Computed values

Task: estimate the revTPSS result for K2AgIn3Se6 (space group C2/c).
Answer: volume 30.8 Å³ per atom
When it is measured, the volume is 29.69 Å³/atom (293 K, diffraction).

Task: estimate the PBE+D3 result for 1T-TiTe2.
Answer: lattice constant a 3.697 Å and lattice constant c 6.384 Å
When it is measured, a = 3.77, c = 6.49 Å (hexagonal).

Q: What does DFT (LDA) give for Ba3Gd2P4S16 (space group Pbcn)?
A: The spin moment of Gd is 6.87 μB.

Q: What does DFT (LDA) give for half-Heusler ZrNiSn (space group F-43m)?
A: The formation energy is -0.78 eV per atom.

Q: What does PET-OMat (a learned potential that was trained on PBE), at its own relaxed structure and not DFT's give for Mo2C (space group Pbcn)?
A: The formation energy is -0.15 eV per atom.
When it is measured, the formation enthalpy is -52.3 kJ/mol (orthorhombic, 298 K).

Task: estimate the optB88-vdW result for hcp Zn (space group P63/mmc) (remark: the same as without the splitting, since it has no polar mode).
Answer: highest phonon at Γ with LO-TO splitting 106 cm⁻¹

Task: estimate the HSEsol result for B2 LaAg.
Answer: volume 27.2 Å³ per atom
In experiments on LaAg (Pm-3m), the volume is 26.58 Å³/atom (diffraction).

Q: What does DFT (r2SCAN) give for rock-salt LiCl (space group Fm-3m)?
A: The lattice constant a is 5.117 Å.
When it is measured, a = 5.14 Å (cubic, 298 K, asymmetric X-ray film method).

Q: What does optB86b-vdW give for gamma-Ag2WO4 (space group Fd-3m)?
A: The volume is 14.6 Å³ per atom.

Q: What does HSE06+D3 give for zinc-blende ZnS (space group F-43m)?
A: The isotropic shear modulus is 34.9 GPa, the isotropic Young's modulus is 91.7 GPa, the isotropic Poisson's ratio is 0.314, the elastic constant C11 is 110 GPa, the elastic constant C12 is 68.2 GPa and the elastic constant C13 is 68.2 GPa.
In the lab, it shows a shear modulus of 31.2 GPa (β), a Young's modulus of 74 GPa (polycrystal, CVD, treated at high temperature and pressure), a Poisson's ratio of 0.29 (sphalerite, CVD material), a C11 of 100 GPa (sphalerite, single crystal, 298 K) and a C12 of 64.6 GPa (sphalerite, single crystal, 298 K).

Task: estimate the rVV10 result for Ru2MnGe (space group Fm-3m).
Answer: lattice constant a 6.042 Å
In experiments on Ru2MnGe (Fm-3m), a = 5.985 Å (powder).

Task: estimate the revTPSS result for γ-CuI (space group F-43m).
Answer: TO phonon at Γ 130 cm⁻¹
Experiment gives it a zone-centre TO phonon of 16.6 meV (zincblende, 4 K).

Q: What does DFT-PBE give for Tl3TaS4 (space group I-43m)?
A: The volume is 30.2 Å³ per atom.
Experimentally, it has a volume of 28.20 Å³/atom (diffraction).

Q: What does G0W0@r2SCAN with spin-orbit coupling give for wolframite NiWO4 (on the r2SCAN+U structure)?
A: The calculated band gap is 3.44 eV.
Experimentally, it has a band gap of 2.97 eV (wolframite).

Task: estimate the HSEsol result for LiMnPO4 (space group Pnma).
Answer: calculated least direct gap 5.40 eV

Q: What does DFT-PBEsol give for 3C-SiC (space group F-43m) (on the r2SCAN structure) (remark: on the structure from r²SCAN, of the electrons alone, at long wavelengths)?
A: The refractive index is 2.66 and the birefringence is 0.000.
When SiC (F-43m) is measured, the refractive index is 2.7 (3C, 300 K). When SiC (moissanite, P63mc) is measured, the size of the birefringence is 0.043 (synthetic).